Calculated properties

With hybrid DFT (HSE06), we obtain for TaRh3 (P63/mmc) an average volume per atom of 14.2 Å³/atom. When TaRh3 (Pm-3m) is measured, the volume is 14.38 Å³/atom (diffraction). Calculations on Rb2AuF (No. 166) with DFT-PBEsol yield an average volume per atom of 29.4 Å³/atom. With DFT (LDA), we obtain for Na2InGaS4 (I-4) an average volume per atom of 23.3 Å³/atom. With r2SCAN+rVV10, we obtain for Al2Ge (No. 164) an average volume per atom of 19.1 Å³/atom. Calculations on full-Heusler TiCo2Ga (+1.5% isotropic strain within the (001) plane) with DFT (r2SCAN) yield an average volume per atom of 12.3 Å³/atom. In experiments on unstrained TiCo2Ga (Fm-3m), the volume is 12.50 Å³/atom (diffraction). With PET-OMAD-S (machine-learned potential), we obtain for TaV3C2N2 (P3m1) an average volume per atom of 9.3 Å³/atom. Calculations on Na4H2O2BrCl (Pm) with PET-OMat-S (machine-learned potential) yield an average volume per atom of 16.7 Å³/atom. With hybrid DFT (HSE06), we obtain for ZrTiSb (No. 129) an average volume per atom of 20.3 Å³/atom. Calculations on sulvanite-type copper vanadium telluride with TM yield an average volume per atom of 24.2 Å³/atom. Calculations on Ag2GeS3 (Cc) (+1% biaxial strain in the (010) plane) with PET-OMAD-S (machine-learned potential) yield an average volume per atom of 21.7 Å³/atom. Experiment gives unstrained Ag2GeS3 (Cmc21) a volume of 22.06 Å³/atom (diffraction). With DFT (r2SCAN), we obtain for In2Al2N3P (Cm) (+0.5% uniaxial strain along [001]) an average volume per atom of 15.1 Å³/atom. Calculations on Sc2InN3 (No. 71) (uniaxial [100] strain of +2%) with DFT-PBEsol yield an average volume per atom of 11.7 Å³/atom.